cubic ZrHfBa2O6 [Fm-3m, no. 225], under biaxial strain of -2% in the (001) plane; SevenNet-l3i5 (machine-learned potential); cell volume per atom: 15 A^3/atom
orthorhombic NiCo5Fe6 [Pmmm, no. 47]; EAM (force field); cell volume per atom: 11 A^3/atom
KLaSn2Te6 [P4/mmm]; DFT-PBEsol; cell volume per atom: 36 A^3/atom
tetragonal InSc4N5 [I4/mmm, no. 139]; PET-OMAD-S (machine-learned potential); cell volume per atom: 11 A^3/atom
orthorhombic Ta2Mn2CaO9 [Cmc2_1, no. 36]; PBE+U; cell volume per atom: 13 A^3/atom
tetragonal Cu3Se2 [P4mm, no. 99]; WC; cell volume per atom: 16 A^3/atom [measured: Cu3Se2 (P-421m): volume 17.54 Å³/atom (diffraction)]
GaAlAs2 [P3m1]; DFT-PBE; cell volume per atom: 24 A^3/atom
Cs2LiGaCl6 [P4/mmm]; DFT-PBE; cell volume per atom: 29 A^3/atom
MgCdTe2 [P-4m2], +2.4% uniaxial strain along [001]; PBE+D3(BJ); cell volume per atom: 35 A^3/atom
Ba2TiSnO6 [Fm-3m]; PET-OMAD-S (machine-learned potential); cell volume per atom: 13 A^3/atom
monoclinic WSiC2 [Pm, no. 6], +1.5% [010] uniaxial strain; DFT-r2SCAN; cell volume per atom: 12 A^3/atom
monoclinic AlGaSc2O6 [Cm, no. 8], +1.5% [100] uniaxial strain; SevenNet-0 (machine-learned potential); cell volume per atom: 11 A^3/atom
zinc blende AlSb; DFT-PBEsol; cell volume per atom: 29 A^3/atom [measured: volume 28.86 Å³/atom (diffraction)]
orthorhombic TiWO4 [Cmmm, no. 65], under biaxial strain of -1% in the (100) plane; DFT-PBEsol; cell volume per atom: 11 A^3/atom
rhombohedral AlInPAs [R3m, no. 160]; DFT-PBEsol; cell volume per atom: 24 A^3/atom
Ti3Ta3Al2C4 [P-3m1], +1.6% biaxial strain in the (11-20) plane; MACE-MPA-0 (machine-learned potential); cell volume per atom: 13 A^3/atom